Task: estimate the GGA-PBEsol result for CsZn2I5 in C2, No. 5.
Answer: ΔHf -1.02 eV/atom

Task: estimate the GGA-PBEsol result for ScPtCuGa in F-43m.
Answer: volume 15.1 Å3/atom

Task: estimate the r²SCAN result for SiSb4Te7 in P-3m1 (-1.2% biaxial strain in the (0001) plane).
Answer: calculated energy gap 0.25 eV

Task: estimate the GGA-PBEsol result for PtNi in Pmmn, No. 59.
Answer: density of states within about 0.2 eV of the Fermi energy 1.523 states/eV per atom, mean Fermi velocity ⟨vF⟩ 2.534 10⁵ m/s, spin polarization ratio near the Fermi energy -56.08 %, Voigt–Reuss–Hill shear modulus 86.59 GPa, Young's modulus (Voigt–Reuss–Hill average) 233.0 GPa and maximum local spin moment 0.733 μB
Measurements on Ni0.5Pt0.5 (alloy, Fm-3m) find an ordered moment of 0.28 μB (for Ni, magnetic diffuse neutron scattering).